Computed values

| formula | symmetry | system | theory | remark | calculated band gap [eV] | observed |
|---|---|---|---|---|---|---|
| AlSb | P42/mnm | - | HSE12s | - | 1.28 | AlSb (sphalerite, F-43m): band gap 1.6 eV (298 K) |
| ordered Hg0.4Zn0.6Se0.2S0.6Te0.2 | Pm, No. 6 | - | HSE06 | - | 0.58 | - |
| ordered Mg0.75Zn0.25InAsSe | R3m, No. 160 | - | CAM-B3LYP | - | 3.65 | - |
| Fe2Ga2S5 | P-3m1, No. 164 | - | v2-sregTM | not the ground state | 0.00 | - |
| SrPd2Ga | P6_3/mmc, No. 194 | - | HSEsol | - | 0.00 | - |
| SrCaAuAg | F-43m, No. 216 | (110)-oriented surface, thickness t = 10.5 Å | HSE06 | - | 0.00 | - |
| RhPt3In | - | thin film exposing the (001) face, approximately 8 Å in thickness, {110}-oriented in the parent tetragonal frame, aluminum in place of the outermost indium | HISS+SOC | - | 0.00 | - |
| CdAl4Sb2As2Se | Pm, No. 6 | - | r²SCAN | - | 1.09 | - |
| chromium antimony trisulfide (CrSbS3) | Pnma, No. 62 | (001)-oriented surface, thickness t = 18.8 Å | HSE06 | - | 1.75 | bulk CrSbS3 (Pnma): band gap 0.9 eV (resistivity against temperature) |
| ordered Cs0.5Rb1.5PtBi2 | Amm2, No. 38 | - | vdW-DF-C09 | - | 0.24 | - |
| Hf4Mo3 | C2/m, No. 12 | - | HSE06 | - | 0.00 | - |
| BaH4O2Br2 | C2/c, No. 15 | (001)-oriented surface, thickness t = 7.6 Å | HSE12s | - | 5.67 | - |
| Au8AgZn6 | R-3, No. 148 | - | HSE06 | - | 0.00 | - |
| K2Cd2F2BrCl3 | Pm, No. 6 | - | r²SCAN | - | 4.17 | - |
| ordered In0.625Ga0.375 | Fmmm, No. 69 | - | HISS | - | 0.00 | - |
| Ag2Zn3Ga2 | C2/m, No. 12 | - | HSE06 | - | 0.00 | - |
| Pd4Au5 | - | thin film exposing the (001) face, ~12 Å thick ({100} of the parent cubic lattice) | HSE12 | - | 0.00 | - |
| ordered Cd0.75Hg0.25S0.5Se0.5 | R3m, No. 160 | - | LDA | - | 0.00 | - |
| V6Ga2C | - | thin film exposing the (101) face, around 9 Å in thickness, indices relative to the ordered structure's axes, outermost V exchanged for Ta | PBEsol | - | 0.00 | - |
| Fe6InGaB | P-6 | - | HSE06 | - | 0.00 | - |
| NbAl2W12 | I4/m, No. 87 | - | HISS | - | 0.00 | - |
| CaAg2Ge2 | I4/mmm, No. 139 | - | HSE06 | - | 0.00 | - |
| Ca3SeC3 | P-6m2, No. 187 | (11-20)-oriented surface, thickness t = 10.1 Å | sX-LDA | - | 0.68 | - |
| CaPd2Sn | P6_3/mmc, No. 194 | (10-10)-oriented surface, thickness t = 3.9 Å | HSE06 | - | 0.00 | - |
| ScTiN | Pnma, No. 62 | - | MS-PBEl | - | 0.00 | - |
| RbBi2Br7 | P-1 | (010) surface, 9.1 Å film | HSE06 | - | 3.76 | - |
| TaPd | P4/mmm | (101) surface, 11.5 Å film | HSE06 | - | 0.00 | - |
| U3WN8 | Pm-3m | - | r²SCAN | - | 0.74 | - |
| CuAgZnSiS2Te2 | C2 | - | HSE06 | - | 0.91 | - |
| In4Sn4Bi3Sb | P3m1, No. 156 | - | SOGGA11 | - | 0.00 | - |
| BeCd3S2Te2 | R3m | (11-20) surface, 8.4 Å film | HSE06 | - | 2.40 | - |
| niobium digermanide (NbGe2) | P6_422, No. 181 | (0001)-oriented surface, thickness t = 11.3 Å | HSE06 | - | 0.00 | bulk NbGe2 (P6222): band gap 0 eV (a metal, no gap) |